Computed values

Compound  Symmetry  Case  Theory  Remark  Result  experimental value
La3Te4  I-43d  -2% uniaxial strain along [110]  DFT (r2SCAN)  -  density 6.767 g/cm³; mean distance to the nearest neighbour 3.256 Å; shortest distance from Te to its first shell of neighbours 3.249 Å; longest distance from Te to its first shell of neighbours 3.704 Å; mean transverse strain 0.626 %  -
Al3ReZr3Si2  #189  +3% uniaxial strain parallel to [0001]  DFT (PBEsol)  -  density of states within about 0.2 eV of the Fermi level 0.554 states/eV per atom; energy relative to the unstrained cell 8.484 meV/atom; uniaxial stress, positive in tension 5.496 GPa  -
Pb2TiCaO6  #99  ε_biax = -0.75% in the (001) plane  DFT (PBEsol)  -  hole mass (harmonic mean over directions) 0.674 m_e; energy relative to the unstrained cell 0.483 meV/atom; mean in-plane stress, positive in tension -0.817 GPa  -
Nb3Au  Pm-3n  +1.5% biaxial strain in the (111) plane  DFT (r2SCAN)  -  lattice constant a 5.234 Å; density 11.03 g/cm³; mean distance to the nearest neighbour 2.691 Å; shortest distance from Nb to its first shell of neighbours 2.617 Å; longest distance from Nb to its first shell of neighbours 3.279 Å; strain normal to the (111) plane -1.915 %  unstrained Nb3Au (A15, Pm-3n): a = 5.21 Å
C4F6  R-3m  at 3 GPa  HSE06+D3  -  calculated smallest direct gap 7.582 eV  -
AlB2-type tantalum diboride  -  +3.6% uniaxial strain parallel to [11-20]  DFT-LDA  -  density of states within about 0.2 eV of the Fermi level 0.332 states/eV per atom; mean Fermi velocity 8.584 10⁵ m/s  -
ZrPt2Mg  P42/mmc  -  r²SCAN+SOC  -  energy of formation -0.93 eV/atom  -
SiPtGe  #62  fixed SiCoGe cell  LAK  -  calculated band gap 0.00 eV  -
V3TiS2Se4Te2  #156  -  DFT-LDA  -  density of states within about 0.4 eV of the Fermi level 0.759 states/eV per atom; spin polarisation near the Fermi level -8.88 %; largest spin moment on one atom 0.700 μB  -
Mo2S2SeTe  -  sheet, +0.8% biaxial strain in its plane  DFT (PBEsol)  -  share of 589 nm light that the free film absorbs 12.61 %; share of 193 nm light that the free film absorbs 9.959 %  -
RuGe3O8  #71  fixed RuIr3O8 cell  DFT (r2SCAN)  -  mean distance to the nearest neighbour 1.956 Å; mean distance from the Ge site to its 6 nearest neighbours 1.974 Å  -
Sn2Ni3Cu3  #6  ε_biax = -1.2% in the (010) plane  DFT (r2SCAN)  -  lattice constant a 4.626 Å; lattice constant b 4.326 Å; lattice constant c 5.204 Å; density 9.633 g/cm³; mean distance to the nearest neighbour 2.574 Å; shortest distance from Cu to its first shell of neighbours 2.555 Å  -
SrHOCl  #186  -  r²SCAN+D3(BJ)  -  mean electron mass 0.42 m_e  -
MoOBr2 (molybdenum oxide dibromide)  #12  at 2 GPa  r²SCAN+rVV10  -  longest distance from O to its first shell of neighbours 1.878 Å; change in volume -5.078 %  -
Bi2SO5  P1  at 5 GPa  hybrid DFT (HSE06)  -  calculated band gap 3.15 eV  -
CH6BF4N3  R3m  at 1 GPa  HISS  doubtful  hole mass (harmonic mean over directions) 3.445 m_e  -
BiAlTe  #62  -  M06-2X  -  calculated band gap 3.26 eV  -
Pt2S2SeTe  #1  Cm site ordering, fraction of unlike pairs = 54%  rev-vdW-DF2  -  lattice constant a 3.765 Å; lattice constant b 6.295 Å; lattice constant c 6.217 Å; density 8.960 g/cm³; mean distance to the nearest neighbour 2.482 Å  -
ErTlS2  R-3m  -  hybrid DFT (HSE06)  -  volume 25.9 Å³/atom  volume 25.43 Å³/atom (diffraction)
Tl5Ti4Sc  #123  -  DFT (PBEsol)  -  density 10.60 g/cm³; mean distance to the nearest neighbour 2.995 Å; lattice constant a 3.076 Å; lattice constant c 20.83 Å; mean distance from the Tl site to its 12 nearest neighbours 3.033 Å  -
Ag2MgGeSe4  #42  -  hybrid DFT (HSE06)  -  volume 26.0 Å³/atom  -
Ti3PtS8  R-3m  +4.5% biaxial strain in the (0001) plane  evGW@r²SCAN  -  calculated smallest direct gap 1.655 eV  -
CuKH3  #194  -  DFT (r2SCAN)  -  lowest optical phonon at the zone centre (negative if imaginary) 82.04 cm⁻¹  -
SnCuZr6  #200  -  DFT (PBEsol)  -  volume 20.3 Å³/atom  -